crystal & space group & method & remark & formation energy [eV per atom] & lab value \\
\hline
Sc6Co4NiPd & I4/mmm & r2SCAN+rVV10 & - & -0.47 & - \\
MnSc₂S₂Se₂ & P1 & BEEF-vdW & - & -1.33 & - \\
Co2FeGa & P4/mmm & BLYP & - & -0.10 & Co2FeGa (Fm-3m): formation enthalpy -0.267 eV per atom (give or take 0.027, at 298 K, by direct synthesis calorimetry) \\
W₂Mo₂SSe₇ & P3m1 & DFT-PBEsol & doubtful: it includes the strain energy of another functional's geometry & -0.65 & - \\